Computed values

* cubic elemental chromium (space group Im-3m), (110) slab, 22.1 Å film: RPBE (remark: doubtful) γ_surf 3.18 J/m^2; vs experiment: Cr (bcc, Im-3m): mean surface energy = 2.2 J/m²
* rhombohedral CdHgSSe (space group R3m), (11-20) slab, 8.4 Å film: HSEsol electron affinity χ 4.28 eV
* InAlPSb (space group P3m1), Cd substituting for In, 1 in 9: DFT (LDA) (remark: doubtful: it includes the strain energy of another functional's geometry) substitution energy E_sub 0.05 eV
* cubic dititanium carbide (space group Fd-3m): DFT-PBEsol formation energy -0.71 eV/atom
* stishovite (SiO2) (space group P42/mnm), neutral O vacancy, 24-atom cell, Si-rich: DFT (LDA) E_f 2.36 eV
* In3Se2S (space group Cm), sheet, 1 layer: PBE+D3(BJ) (remark: doubtful) electron affinity χ 4.32 eV
* HfTi2N3 (space group P-3m1), F substituting for N (next to 6 Ti), 1 in 12: r2SCAN+rVV10+SOC substitution energy E_sub -0.15 eV
* tetragonal Al3AuLa (space group I4mm): DFT-PBEsol cell length a 4.344 Å, length of lattice vector c 10.88 Å, mass per unit volume 6.744 g/cm3, mean distance to the closest neighbouring atom 2.662 Å, min. internuclear distance 2.490 Å; vs experiment: a = 4.366 Å (295 K)
* trigonal AsGa2InSb2 (space group P3m1), (11-20) slab, 4.3 Å film: PET-MAD-S 1.6 (machine-learned potential) γ_surf 0.40 J/m^2
* rhombohedral SbScSe2Te (space group R3m), 2D sheet, 1 layer: DFT-PBE (remark: doubtful: it includes the strain energy of another functional's geometry) formation energy -0.84 eV/atom
* monoclinic GeN2OSi (space group Cm), fluorine replacing oxygen (next to 2 Si), 1 in 6: DFT-PBEsol calculated largest spacing between adjacent energy levels near the Fermi level 3.267 eV, calculated energy gap between occupied and unoccupied states 0.000 eV
* trigonal InN3Sc2 (space group P-3m1), oxygen replacing nitrogen (next to 3 In and 3 Sc), 1 in 12: MACE-MPA-0+D3(BJ) (machine-learned potential) substitution energy E_sub -2.90 eV
* cubic caesium iodide, neutral vacant iodine site, 32-atom cell: DFT-PBE (remark: doubtful) net spin magnetization integrated over the cell 0.935 μB
* zinc aluminate spinel (space group Fd-3m), neutral hydrogen in an interstitial position, 28-atom cell, from the pure elements: PBE+D3 (remark: doubtful: it includes the strain energy of another functional's geometry) E_f 2.90 eV
* orthorhombic CN4Si2 (space group Aea2), (100) slab, 8.3 Å film: HSE06@PBE calculated VBM–CBM gap 5.04 eV
* Fe2SeTe (space group P-6m2), (11-20) surface, 6.0 Å film: WC calculated VBM–CBM gap 0.00 eV